DFT results

compound, symmetry, system, experimental value, theory, remark, result
Ta₅Mo₂, No. 12, "(001) surface, 21.5 Å thick film", -, PBEsol, -, surface energy γ 3.20 J/m^2
ordered In₀.₂₅Ga₀.₇₅As, No. 38, -, "In0.25Ga0.75As (alloy, F-43m): band gap = 1.18 eV (film, strained on GaAs, optical measurement)", HSE06, -, theoretical bandgap energy 0.86 eV
strontium titanium trioxide, No. 38, -, "SrTiO3 (perovskite, Pm-3m): band gap = 3.25 eV (ellipsometry)", B3LYP, -, theoretical bandgap energy 3.69 eV
Ti6Pt7Al16, Fm-3m, "Au substituting for Pt (site 1 of 2), 1 in 7", -, PBEsol, -, electronic DOS in a window of about ±0.4 eV centered on the Fermi energy 0.353 states/eV per atom
CdHg₄S₂Se₃, No. 44, "(010) surface, 8.5 Å thick film", -, SOGGA, -, electron affinity χ 4.69 eV
Hf₆HgBiPb, No. 174, -, -, HISS, doubtful, ΔE_mix vs. P-62m Hf₆HgBi₂ and P-62m Hf₆HgPb₂ -1.122 meV atom⁻¹
Ti₄VPd₃, No. 123, "(110) surface, 6.1 Å thick film", -, HSE12, doubtful: it includes the strain energy of another functional's geometry, surface energy γ 1.91 J/m^2
Zn₄SiGe₃As₈, No. 5, -, -, PBEsol, -, formation energy -0.10 eV/atom
CaIn₂Ir₄Ge₄, No. 121, "(100) surface, 10.3 Å thick film", -, vdW-DF3-opt1, doubtful: it includes the strain energy of another functional's geometry, surface energy γ 1.96 J/m^2
chalcopyrite copper gallium ditelluride, No. 122, "point defect Ru_Cu, sublattice concentration 1/10", "undoped CuGaTe2 (chalcopyrite, I-42d): band gap = 1.2 eV (300 K)", HSEsol, -, theoretical largest E_g near the Fermi energy 1.205 eV; theoretical E_LUMO − E_HOMO 1.205 eV; net μ_spin per cell 3 Bohr magnetons; largest single-site spin moment (m_max) 1.921 Bohr magnetons
SrGa2B2O7, Cmcm, "neutral Ga interstitial, 48-atom cell, from the pure elements", -, SevenNet-l3i5 (machine-learned potential), -, formation energy E_f 3.10 eV
BaAg₆In₆, No. 12, "point defect v_In⁰ (site 2 of 3), 26-site supercell", -, r²SCAN, -, mean outward relaxation of the nearest neighbours around the defect -0.054 Å; maximum change in position of a host atom 0.197 Å
MgHg₂Te₃, No. 9, "(010) surface, 13.7 Å thick film", -, PBEsol, -, ionization energy 5.10 eV
CoFe, No. 221, "(110) surface, 5.9 Å thick film", -, TM, -, electronic DOS in a window of about ±0.2 eV centered on the Fermi energy 0.654 states/eV per atom; spin polarization near the Fermi level -60.49 %; largest single-site spin moment (m_max) 2.874 Bohr magnetons
InGaAl₂P₄, No. 17, -, -, r²SCAN, -, a-axis lattice constant 5.594 Å; lattice constant b 11.11 Å; unit-cell parameter c 5.580 Å
In₃AsS₃, No. 8, "(010) surface, 8.1 Å thick film", -, HSE06, -, electron affinity χ 4.16 eV
CrMoAs2, Pmc21, -, -, SevenNet-0 (machine-learned potential), -, formation energy -0.29 eV/atom
SrMg₆Zn₄, No. 187, "point defect Mgᵢ⁰, 33-atom cell, μ_i = μ_i(pure element)", -, rev-vdW-DF2, doubtful: it includes the strain energy of another functional's geometry, formation energy E_f 1.62 eV
SnSi₅, No. 36, -, -, OFR2, -, electronic DOS in a window of about ±0.4 eV centered on the Fermi energy 0.057 states/eV per atom
Sc₃AgAl₃Ge₂, No. 157, "point defect Al_Sc⁰, 27-site supercell", -, r2SCAN+SOC, -, electronic DOS in a window of about ±0.4 eV centered on the Fermi energy 0.456 states/eV per atom
Sb₆S₄Se₂Te₃, -, "point defect S_Se⁰ (3-fold site) in a sheet, 30-site supercell", -, HISS, doubtful, electron affinity χ 4.29 eV
Sc8InS4, I4/m, -, -, PET-OMat-S (machine-learned potential), -, lowest optical-branch frequency at the BZ center (negative for an imaginary mode) 20.21 cm⁻¹
Nb₂Mo₂O₁₁, No. 166, "ultrathin sheet, 1 monolayer", -, r2SCAN+D3(BJ), -, formation energy -2.38 eV/atom
Mg₁₂AuIn₃, No. 123, "point defect Cd_In (site 1 of 2), sublattice concentration 1/6", -, HSE06, -, substitutional energy 0.22 eV